Computed values

Q: What does LDA give for Hf3Pt2NiGe3 (space group P3m1)?
A: The calculated band-gap energy is 0.76 eV.

Q: What does LDA give for alpha-CF4 (space group C2/c) (at 1 GPa)?
A: The volume is 10.4 Å3/atom.
In the lab, CF4 (C2/c) at ambient pressure shows a volume of 13.32 Å³/atom (diffraction).

Task: estimate the MACE-MPA-0 (machine-learned potential) result for HfTiSi4 (space group F222) (-2.4% biaxial strain in the (001) plane).
Answer: volume 14.6 Å3/atom

Task: estimate the GFN1-xTB (tight binding) result for ordered Ge1.5Si1.5C (space group #6).
Answer: volume 18.0 Å3/atom

Task: estimate the r2SCAN result for SnPbGe3Si (space group #8) (Cm site ordering, fraction of unlike pairs = 57%).
Answer: DOS within ~0.4 eV of EF 0.059 states/eV per atom and energy per atom referenced to the Cm-ordered phase with 71% unlike pairs 1.463 meV per atom

Task: estimate the rev-vdW-DF2 result for hexagonal gallium monotelluride (space group #194) (at 8 GPa).
Answer: DOS within ~0.2 eV of EF 0.046 states/eV per atom

Q: What does PBEsol+DMFT give for MnGa4 (space group #229) (under biaxial strain of +2% in the (110) plane) (remark: not the ground state)?
A: The long-time d-shell moment in the paramagnet (maximum over sites) is 0.670 Bohr magnetons, the max. d-shell μ_inst is 2.001 Bohr magnetons and the mass enhancement m*/m is 1.693.

Task: estimate the r2SCAN result for Ta2MnCuPt12 (space group I4/mmm).
Answer: DOS within ~0.4 eV of EF 0.573 states/eV per atom, near-EF spin polarization 5.50 % and largest single-site spin moment (m_max) 4.150 Bohr magnetons

Task: estimate the r2SCAN result for SnSb3 (space group R-3m) (+2% uniaxial strain along [11-20]).
Answer: cell parameter a 8.633 Å, c 11.33 Å, ρ 6.519 g/cm^3, mean nearest-neighbor separation 2.905 Å, shortest Sn–neighbor distance in the first coordination shell 2.983 Å and distance from Sn to its farthest first-shell neighbor 3.312 Å

Q: What does HSEsol give for SrW2S6 (space group C2/m)?
A: The lowest photon energy hν with α ≥ 10 μm⁻¹ is 1.548 eV, the power reflection coefficient at 589 nm is 29.83 %, the refractive index at 589 nm is 2.970, the Im(ñ) at 589 nm is 1.082, the refractive index at 193 nm is 2.246 and the Im(ñ) at 193 nm is 1.486.

Task: estimate the HSE06 result for Pb2MgMoO6 (space group #12).
Answer: lowest photon energy hν with α ≥ 10 μm⁻¹ 3.304 eV, power reflection coefficient at 589 nm 22.16 %, refractive index at 589 nm 2.779, Im(ñ) at 589 nm 0.000, refractive index at 193 nm 2.235 and Im(ñ) at 193 nm 1.370

Q: What does PET-MAD-S 1.6 (machine-learned potential) give for ordered AgGaSe0.5Te1.5 (space group #42)?
A: The lowest zone-center optical phonon frequency (negative if imaginary) is -55.87 1/cm.

Task: estimate the r2SCAN+rVV10 result for MnFe2Ni (space group #123) (remark: doubtful).
Answer: local orbital moment on the most magnetic species 0.045 Bohr magnetons

Task: estimate the PET-OMat-S (machine-learned potential) result for orthorhombic bismuth iron oxide (at 2 GPa) (remark: not the ground state).
Answer: volume 12.2 Å3/atom
In the lab, BiFeO3 (R3c) at ambient pressure shows a volume of 12.48 Å³/atom (diffraction).

Q: What does RS-DDH give for TlNiAlF6 (space group #149) (under biaxial strain of +1.2% in the (0001) plane) (remark: doubtful: the k-points may have missed a band edge, or a crossing of bands)?
A: The calculated band-gap energy is 8.23 eV.

Q: What does LAK give for Hf4AuAsO2 (space group #187)?
A: The DOS within ~0.2 eV of EF is 0.457 states/eV per atom.

Q: What does HSE06 give for C8H32B6CrO2 (space group #14) (at 6 GPa) (remark: not the ground state; doubtful: the run may have ended in a false, metastable or unconverged electronic or spin state)?
A: The total magnetic moment per atom is 0.04 Bohr magnetons per atom.

Q: What does HSE06 give for Pd3Cu3Ga2 (space group Pmmm)?
A: The DOS within ~0.2 eV of EF is 0.179 states/eV per atom, the Hill shear modulus is 56.67 GPa, the polycrystalline Young's modulus (Hill) is 150.8 GPa, the polycrystalline Poisson's ratio ν (Hill average) is 0.331, the vL (polycrystal) is 4.759 km/s and the aggregate shear-wave velocity VS is 2.394 km/s.

Q: What does PBEsol give for ScZr2Rh4Zn (space group #166)?
A: The formation energy from the elements is -0.83 eV/atom.

Q: What does PBEsol give for InAlS3 (space group #161) (under biaxial strain of +2% in the (0001) plane)?
A: The cell parameter a is 6.423 Å, the c is 16.56 Å, the ρ is 4.006 g/cm^3, the mean nearest-neighbor separation is 2.447 Å, the shortest Al–neighbor distance in the first coordination shell is 2.420 Å and the distance from Al to its farthest first-shell neighbor is 2.501 Å.

Q: What does SevenNet-l3i5 (machine-learned potential) give for MnNiGe (space group P63/mmc)?
A: The volume is 12.5 Å3/atom.

Q: What does HSE06 give for Ta3Ni4 (space group I4/mmm)?
A: The calculated band-gap energy is 0.00 eV.

Task: estimate the PET-OMat-S (machine-learned potential) result for RbRhS2 (space group #166).
Answer: bulk modulus 62 GPa

Task: estimate the PBEsol result for RbNiO6I (space group #149) (at 4.5 GPa).
Answer: me* 2.47 mₑ